First-principles data

According to HSE06, Tl2Hg3S4 (C2/c) has a calculated band gap E$_{g}$ of 2.58 eV. As measured, it has an optical gap of 2.05 eV (at an unstated temperature).